First-principles data

| Compound | Space group | experiment | Theory | Result |
|---|---|---|---|---|
| sodium cadmium sulfide (Na₂CdS₂) | Pbcn, no. 60 | - | HSE06 | calculated bandgap energy 2.9 eV |
| SiClF₃ | Cmc2₁, no. 36 | - | r2SCAN+D4 | heat of formation -2.9 eV/atom |
| silver indium chromium selenide (AgInCr₄Se₈) | F4̄3m, no. 216 | - | r2SCAN | mass density 5.63 g/cm^3; decomposition energy ΔEd (compound minus competing phases) -30 meV per atom; E_coh per atom 3.60 eV/atom |
| magnesium beryllium niobium sulfide (MgBe₂Nb₂S₆) | Pm, no. 6 | - | r2SCAN | calculated minimum direct band gap 1.25 eV |
| barium gold zinc antimonide (Ba₃Au₂Zn₂Sb₄) | P3̄m1, no. 164 | - | r2SCAN+rVV10 | volume per atom 30 Å^3/atom |
| LiSc₂Rh intermetallic | Fm3̄m, no. 225 | - | r2SCAN | volume per atom 18 Å^3/atom |
| calcium tin fluoride (CaSnF₆) | R3̄, no. 148 | - | r2SCAN | bulk modulus K 6 GPa |
| iron chromium oxide (Fe₃Cr₅O₁₂) | R3, no. 146 | - | r2SCAN | mass density 5.27 g/cm^3; decomposition energy ΔEd (compound minus competing phases) 13 meV per atom; E_coh per atom 5.42 eV/atom |
| Ba₈YNi intermetallic | P3̄m1, no. 164 | - | r2SCAN | largest site-resolved magnetic moment 0.05 μ_B; net magnetization 0.01 T; modulus of the electron spin polarization P(EF) 14 % |
| strontium iron oxide (Sr₂Fe₂O₅) | Fdd2, no. 43 | - | r2SCAN+U | magnetization M 0.0 μB/atom |
| TlHgSeS | C2, no. 5 | - | r2SCAN+rVV10 | volume per atom 28 Å^3/atom |
| Ta₂O₃I₄ | I4₁32, no. 214 | - | r2SCAN | volume per atom 34 Å^3/atom |
| α-AgSbS₂ | C2/c, no. 15 | - | r2SCAN | r2SCAN-calculated ε_inf 9.27 |
| zircon-type LuPO₄ | I4₁/amd, no. 141 | shear modulus 73.3 GPa (Hill average of elastic constants measured by Brillouin scattering), Young's modulus 192.1 GPa (Hill average of elastic constants measured by Brillouin scattering) | r2SCAN | rigidity modulus 76 GPa; tensile modulus 196 GPa |
| PdCu2Au2 | I4/mmm | - | r2SCAN | rigidity modulus 32 GPa; tensile modulus 91 GPa |
| rock-salt EuO | - | saturation moment per atom 3.4 μB (NaCl type, 0 K) | r2SCAN | magnetization M 3.5 μB/atom |